Computed values

When GeNb2O6 (space group No. 15) is calculated with hybrid DFT (HSE06), the net magnetic moment is 0.00 μB/atom.
When Ti4GeN3 (space group No. 194) is calculated with DFT (r2SCAN), the volume is 11.1 Å³/atom.
We ran DFT (r2SCAN) on Ba2Pt3 (space group No. 164) and found that its bulk modulus is 32 GPa.
We ran DFT (r2SCAN) on Ni3PtGa4 (space group No. 146) and found that its shear modulus is 67 GPa and its Young's modulus is 178 GPa.
We ran hybrid DFT (HSE06) on PtGeTe (space group No. 198) and found that its lattice thermal conductivity along a at 300 K by the Boltzmann equation in HSE06 is 17.99 W/(m K), its lattice thermal conductivity along b at 300 K by the Boltzmann equation in HSE06 is 17.99 W/(m K), its lattice thermal conductivity along c at 300 K by the Boltzmann equation in HSE06 is 17.99 W/(m K), its free path beyond which half of the heat is carried at 300 K by the Boltzmann equation in HSE06 is 116.0 nm, its mean lattice thermal conductivity with one isotope of each element at 300 K by the Boltzmann equation in HSE06 is 18.52 W/(m K) and its share of the heat-carrying phonons' scattering that is by four-phonon collisions at 300 K by the Boltzmann equation in HSE06 is 2.6 %.
When LaCoAl4 (space group Pmma) is calculated with anisotropic Eliashberg theory in r2SCAN, the superconducting temperature by anisotropic Eliashberg theory in r2SCAN, with any correction for spin-orbit coupling is 0.0 K.
When FeOCl-type TiNBr is calculated with the Bethe-Salpeter equation for an X-ray absorption spectrum (on r2SCAN's bands), the cross-section at the first peak of the N K edge by the Bethe-Salpeter equation is 2.82 Mb.
When the (110) surface of InGa2N3 (space group Cmc21) is calculated with DFT (r2SCAN), the surface energy is 1.77 J/m2.
When CsHg2I5 (space group P21/m) is calculated with r2SCAN+rVV10, the lowest optical vibration at Γ is -9 cm⁻¹ and the highest vibration at Γ, with the longitudinal shift is 205 cm⁻¹.
When CaV4O6 (space group No. 11) is calculated with r2SCAN+U, the net magnetic moment is 0.00 μB/atom.
We ran hybrid DFT (HSE06) on K2Zn3O4 (space group No. 15) and found that its complexity factor of the electrons in HSE06 is 1, its electron mass in HSE06, in the lightest direction is 0.34 mₑ, its electron mass in HSE06, in the heaviest direction is 0.37 mₑ, its assured complexity factor of the electrons in HSE06 is 0.97, its assured density-of-states mass of the electrons in HSE06 is 0.35 mₑ and its least vertical distance from the electrons' band to the next, near its edge, in HSE06, up to 5 eV is 3.10 eV.
We ran DFT (r2SCAN) on Mn3As (space group No. 63) and found that its width of the hyperbolic range of photon energy is 0.00 eV, its chroma C* is 5, its lightness L* is 74, its redness a* is -2, its yellowness b* is 4 and its least plasma energy over polarisations is 0.61 eV.
We ran DFT (r2SCAN) on Zn4InGaO7 (space group P63/mmc) and found that its volume is 11.8 Å³/atom.
We ran DFT (r2SCAN) on TiMo4 (space group No. 87) (spin-orbit: if heavy) and found that its resistivity at 300 K of a square wire 8 nm wide in r2SCAN, with any correction for spin-orbit coupling is 17.9 μΩ cm.
We ran DFT (r2SCAN) on the (11-20) surface of Sc3AlO6 (space group R-3) and found that its surface energy is 1.65 J/m2.
When Hf5Rh2In4 (space group No. 55) is calculated with r2SCAN, from the optical spectrum, the plasma energy of the free electrons is 2.73 eV.
When HfZrMo4 (space group No. 216) is calculated with DFT (r2SCAN), the phonon-limited resistivity at 300 K along the best direction in r2SCAN is 12.62 μΩ cm.
We ran hybrid DFT (HSE06) on Co3O2(BO3) ludwigite and found that its largest atomic moment is 2.58 μB, its magnetisation is 0.43 T and its lead of parallel spins over the best other order is -15 meV per magnetic atom. In experiments on it, the ordered moment is 3.8 μB (for Co, the largest of four cobalt sites, at a low temperature, by neutron diffraction).
When Mg2Pd6P(101) (space group No. 71) is calculated with DFT (r2SCAN), the work function is 4.83 eV.
When Y3Rh(010) (space group No. 62) is calculated with DFT (r2SCAN), the surface energy is 1.04 J/m2.
When Ti2NbSn(110) (space group No. 63) is calculated with DFT (r2SCAN), the work function is 4.20 eV.
When grossite CaAl4O7 (wavelength: 193, thickness: 2000, diameter: 80, bias: 5, gap: HSE06, bands: semilocal, hole mobility: 1.5) is calculated with HSE06, without spin-orbit coupling (remark: with an input set by hand), the computed band gap in the photodiode is 5.83 eV.
We ran DFT (r2SCAN) on MnNi2 (space group No. 141) and found that its formation energy is -0.19 eV/atom.
We ran Boltzmann equation in r2SCAN+U on Na4CuO3 (space group No. 9) and found that its share of the lattice thermal conductivity that is tunnelling between modes at 300 K by the Boltzmann equation in r2SCAN+U is 51.06 % and its mean width of the phonons, as a share of their frequency, at 300 K by the Boltzmann equation in r2SCAN+U is 7.46 %.